{"formula": "HfTi3CN3", "sg": "P4mm, no. 99", "xc": "PBEsol", "room-temperature resistivity [uOhm cm]": 27}
{"formula": "AlB2-type magnesium diboride", "case": "biaxially strained by -1.6% in the (11-20) plane", "xc": "r²SCAN", "room-temperature resistivity [uOhm cm]": 6, "observed": "unstrained MgB2 (AlB2 type, P6/mmm): resistivity = 10 μΩ cm (300 K, clean sample)"}
{"formula": "AuScGe", "sg": "P6_3mc, no. 186", "xc": "PBEsol", "remark": "doubtful", "room-temperature resistivity [uOhm cm]": 54, "observed": "resistivity = 60 μΩ cm (polycrystal, 300 K)"}
{"formula": "AlB2-type yttrium diboride", "sg": "P6/mmm, no. 191", "case": "[11-20] axis strained uniaxially by +2%", "xc": "r²SCAN", "room-temperature resistivity [uOhm cm]": 16, "observed": "unstrained YB2 (P6/mmm): resistivity = 39 μΩ cm (298 K)"}
{"formula": "alpha-tantalum", "case": "pressure: 4.5 GPa", "xc": "PBEsol", "remark": "doubtful", "room-temperature resistivity [uOhm cm]": 12, "observed": "Ta (Im-3m) at ambient pressure: resistivity = 12.6 μΩ cm (273 K)"}
{"formula": "Al2RhRu", "sg": "P4/mmm, no. 123", "case": "superlattice with 2/2 periodicity", "xc": "PBEsol", "room-temperature resistivity [uOhm cm]": 9}
{"formula": "fluorite-type PtSn2", "sg": "Fm-3m", "case": "+3% uniaxial strain along [111]", "xc": "PBEsol", "room-temperature resistivity [uOhm cm]": 13}
{"formula": "fluorite-type lutetium dihydride", "sg": "Fm-3m, no. 225", "xc": "PBEsol", "room-temperature resistivity [uOhm cm]": 12, "observed": "resistivity = 9.3 μΩ cm (cubic fluorite, 295 K, four-probe resistivity)"}
{"formula": "L12 Co3Ta", "sg": "Pm-3m, no. 221", "case": "[001] axis strained uniaxially by +2%", "xc": "PBEsol", "room-temperature resistivity [uOhm cm]": 12}
{"formula": "TaW2", "sg": "I4/mmm, no. 139", "xc": "r²SCAN", "room-temperature resistivity [uOhm cm]": 4}
{"formula": "Cu3Au-type PdAu3", "xc": "PBEsol", "room-temperature resistivity [uOhm cm]": 2}
{"formula": "Hf2Pd", "sg": "I4/mmm", "case": "+1% biaxial strain in the (001) plane", "xc": "PBEsol", "room-temperature resistivity [uOhm cm]": 15}
{"formula": "Ti2AlN", "sg": "P63/mmc", "case": "-3% biaxial strain in the (0001) plane, other dimensions held", "xc": "PBEsol", "room-temperature resistivity [uOhm cm]": 15, "observed": "unstrained Ti2AlN (P63/mmc): resistivity = 25 μΩ cm (ceramic)"}
{"formula": "β-Sn", "sg": "I41/amd", "case": "+1.5% biaxial strain in the (001) plane", "xc": "PBEsol", "room-temperature resistivity [uOhm cm]": 10, "observed": "unstrained Sn (body-centered tetragonal, I41/amd): resistivity = 11 μΩ cm (293 K)"}
{"formula": "A15 IrNb3", "xc": "PBEsol", "room-temperature resistivity [uOhm cm]": 39}
{"formula": "AlRhNi", "sg": "P3m1, no. 156", "xc": "r²SCAN", "room-temperature resistivity [uOhm cm]": 10}
{"formula": "WHfC", "sg": "P3m1, no. 156", "xc": "PBEsol", "remark": "doubtful", "room-temperature resistivity [uOhm cm]": 90}
{"formula": "VNbN2", "sg": "P-6m2, no. 187", "xc": "PBEsol", "room-temperature resistivity [uOhm cm]": 20}
{"formula": "AlB2-type TiB2", "sg": "P6/mmm", "case": "at 1.5 GPa", "xc": "PBEsol", "room-temperature resistivity [uOhm cm]": 6, "observed": "TiB2 (P6/mmm) at ambient pressure: resistivity = 9 μΩ cm (298 K, probably sintered sample)"}
{"formula": "Cu2AgRh", "sg": "P4/mmm, no. 123", "xc": "PBEsol", "remark": "doubtful: the k-mesh, or the interpolation on it, may be too coarse", "room-temperature resistivity [uOhm cm]": 9}
{"formula": "W2NbCN2", "sg": "P-6m2, no. 187", "xc": "r²SCAN", "room-temperature resistivity [uOhm cm]": 17}
{"formula": "PdPtGe", "sg": "I-4m2", "xc": "r²SCAN", "room-temperature resistivity [uOhm cm]": 6}
{"formula": "fcc palladium", "case": "+2.25% (001) biaxial strain, out-of-plane dimension fixed", "xc": "r²SCAN", "room-temperature resistivity [uOhm cm]": 12, "observed": "unstrained Pd (Fm-3m): resistivity = 11 μΩ cm (293 K)"}
{"formula": "TaZrC2", "sg": "P4/nmm, no. 129", "case": "superlattice with 2/2 periodicity", "xc": "PBEsol", "room-temperature resistivity [uOhm cm]": 22}
{"formula": "TiAl", "sg": "P-3m1", "xc": "PBEsol", "room-temperature resistivity [uOhm cm]": 44, "observed": "TiAl (P4/mmm): resistivity = 31 μΩ cm (295 K)"}
{"formula": "C15 Mo2Zr", "case": "biaxially strained by -1.2% in the (001) plane", "xc": "PBEsol", "room-temperature resistivity [uOhm cm]": 13}
{"formula": "hcp hafnium", "case": "sheared by +1.5% between the [0001] and [11-20] axes", "xc": "PBEsol", "room-temperature resistivity [uOhm cm]": 30, "observed": "unstrained Hf (P63/mmc): resistivity = 29.4 μΩ cm (273 K)"}
{"formula": "NaAu2", "sg": "P6/mmm", "xc": "PBEsol", "room-temperature resistivity [uOhm cm]": 4}
{"formula": "rock-salt zirconium carbide", "sg": "Fm-3m, no. 225", "xc": "PBEsol", "room-temperature resistivity [uOhm cm]": 16, "observed": "resistivity = 64 μΩ cm (ceramic, 293 K, sintered body)"}
{"formula": "NbAlC2", "sg": "R-3m, no. 166", "xc": "r²SCAN", "room-temperature resistivity [uOhm cm]": 40}
{"formula": "AlCuNi", "sg": "P3m1, no. 156", "xc": "PBEsol", "room-temperature resistivity [uOhm cm]": 8}
{"formula": "TaNb2CN2", "sg": "P3m1, no. 156", "xc": "PBEsol", "room-temperature resistivity [uOhm cm]": 19}